DFT results

When ordered Mg0.25Zn0.75O (space group Pm, no. 6) (+1.5% [001] uniaxial strain, lateral dimensions fixed) is calculated with HSE06@PBE, the calculated smallest valence-to-conduction band gap at the same k-point is 3.062 eV. Experiment gives Mg0.25Zn0.75O (alloy, P63mc) a band gap of 3.83 eV (film, optical absorption).

We ran HSE06 on NpPt (space group Cmcm, no. 63) (+2% (001) biaxial strain) and found that its average DOS within approximately ±0.2 eV of the Fermi level is 0.529 states/eV per atom, its spin polarization near EF is 15.50 %, its maximum local spin moment is 3.805 μB, its E_strain is 3.609 meV per atom and its half-trace of the in-plane stress tensor (compression negative) is 1.348 GPa.